Simulation summary

crystal  symmetry  system  theory  remark  result  experimental value
monoclinic ordered GaP₀.₅Sb₀.₅  Cm  -  MACE-MPA-0+D3(BJ) (machine-learned potential)  -  volume 24 Å³ per atom  -
monoclinic Ta₅Zr₃C₈  Cm  V_C× (site 6 of 8), 48-atom simulation cell  HSE06  -  density of states within about 0.4 eV of the Fermi level 0.218 states/eV per atom  -
PbZnSe2  P63mc  sheet, 2 layers  vdW-DF2  doubtful: the k-mesh, or the interpolation on it, may be too coarse  work function 2.6 eV  -
orthorhombic LiCs₂Sb  Cmcm  Ge_Sb, 1 in every 8 substituted  DD-r2SCANH  -  theoretical widest gap near the Fermi level 1.410 eV; theoretical gap between filled and empty levels 1.410 eV; net spin moment of the cell 1 μB; largest spin moment on one atom 0.250 μB  -
tetragonal Pt₃Cr  I4/mmm  Pt_Cr×, 32-atom simulation cell  HISS  -  density of states within about 0.4 eV of the Fermi level 0.525 states/eV per atom; spin polarisation near the Fermi level -16.32 %; net spin moment of the cell 6.859 μB; largest spin moment on one atom 3.668 μB  -
orthorhombic InTa₇  Cmmm  -  PET-MAD-S 1.6 (machine-learned potential)  -  shear modulus (Hill average) 54.59 GPa; Young's modulus (Hill average) 146.4 GPa; Poisson's ratio (Hill average) 0.341  -
monoclinic BiOsSe  P2₁/c  (0 1 0) facet, t_film = 16.0 Å  OFR2  -  theoretical band gap 0.2 eV  -
Al₆Cu₃Ir  -  film with its surfaces parallel to the (112̄0) planes, thickness ≈ 8 Å  LDA  -  theoretical band gap 0.0 eV  -
orthorhombic Ta₃O₇F  Cmmm  (0 1 0) facet, t_film = 16.0 Å  HISS  -  theoretical smallest direct gap 4.869 eV  -
orthorhombic YbBr₂  Pnnm  (0 1 0) facet, t_film = 13.5 Å  TASK  4f levels left out  ionization potential 8.0 eV  -
cubic AlRuVTa  F4̄3m  -  r²SCAN  -  net moment 0.7 μB per atom  -
tetragonal Cu₂RhFe  I4̄m2  -  r²SCAN  -  net moment 1.0 μB per atom  -
tetragonal WZrO₄  I4₁/amd  Ta_Zr, 1 in every 4 substituted  r²SCAN  -  density of states within about 0.4 eV of the Fermi level 0.788 states/eV per atom  -
cubic RuSr₂LiO₆  Fm3̄m  V_Li×, 40-atom simulation cell  LDA  -  density of states within about 0.4 eV of the Fermi level 0.438 states/eV per atom  -
monoclinic PbIn₂HgCl₄  C2/m  Cd_In, 1 in every 6 substituted  r²SCAN  doubtful: the result may have an error that comes from the set-up or the analysis  mean distance from the doped site to its 8 nearest neighbours 3.154 Å  -
orthorhombic ordered Ba₀.₇₅Sr₀.₂₅O  Cmmm  -  r2SCAN+rVV10  -  volume 20 Å³ per atom  -
monoclinic ordered Ga₀.₄Al₀.₆P  C2  (1 0 0) facet, t_film = 8.6 Å  TASK  -  theoretical smallest direct gap 1.524 eV  -
tetragonal BiPd₉Ca₂  P4/mmm  V_Pd× (site 2 of 4), 24-site supercell, all Δμ = 0 relative to the elemental phases  HSE06  doubtful: it includes the strain energy of another functional's geometry  defect formation energy 1.0 eV  -
tetragonal SnLaMg₂Ge  I4mm  (1 0 0) facet, t_film = 6.6 Å  PET-MAD-S 1.6 (machine-learned potential)  -  surface energy 1.2 J/m²  -
ZrPd14Au  P4/mmm  neutral O interstitial, 32-atom cell  TM  -  density of states within about 0.4 eV of the Fermi level 1.150 states/eV per atom  -
monoclinic Hf₃Ge₃N₈  C2  Al_Ge (site 1 of 2), 1 in every 6 substituted  WC  doubtful: it includes the strain energy of another functional's geometry  substitution energy -1.5 eV  -
1T-NbS₂  P3̄m1  substitutional vanadium on the niobium site, 1 in every 9 substituted  r²SCAN  -  density of states within about 0.4 eV of the Fermi level 0.441 states/eV per atom; spin polarisation near the Fermi level 1.38 %; largest spin moment on one atom 1.746 μB  -
trirutile V₂WO₆  -  -  PBEsol  -  density of states within about 0.4 eV of the Fermi level 0.564 states/eV per atom; spin polarisation near the Fermi level 46.09 %; largest spin moment on one atom 1.286 μB  ordered moment 0.9 μB (for V, neutron powder diffraction)
Ir₂TaScCa  -  film with its surfaces parallel to the (100) planes, thickness ≈ 9 Å  MS1  -  density of states within about 0.2 eV of the Fermi level 0.832 states/eV per atom  -
tetragonal InPt₈  I4/mmm  -  SevenNet-0 (machine-learned potential)  -  shear modulus (Hill average) 40.32 GPa; Young's modulus (Hill average) 114.3 GPa; elastic constant C11 312.5 GPa; elastic constant C12 166.2 GPa; elastic constant C13 215.4 GPa; elastic constant C33 262.4 GPa  -
SnGeSi4N8  Pm  neutral Ge-on-Si antisite (site 1 of 4), 28-atom cell, from the pure elements  PBEsol  -  defect formation energy 2.2 eV  -
orthorhombic Al₃P₂Sb  Imm2  (0 1 0) facet, t_film = 12.1 Å  HSE06  -  theoretical band gap 0.9 eV  -
BeZnS2  -  (010) film, about 12 Å thick ({10-10} on the underlying hexagonal axes), with Se for the outermost S  WC  -  electron affinity 3.0 eV  -
monoclinic ordered Rb₀.₂K₀.₈F  C2/m  -  r²SCAN  -  energy of formation -2.9 eV per atom  -
trigonal TaSr₅Sb₃O₁₅  P3m1  -  HSE06  -  volume 13 Å³ per atom  -
monoclinic Fe₂ScYCGe₂  Cm  -  r²SCAN  -  density of states within about 0.4 eV of the Fermi level 0.504 states/eV per atom  -
stannite-type ZnCu₂SiTe₄  -  Cr_Zn, 1 in every 4 substituted  PBEsol  -  net spin moment of the cell 4 μB; largest spin moment on one atom 3.629 μB  -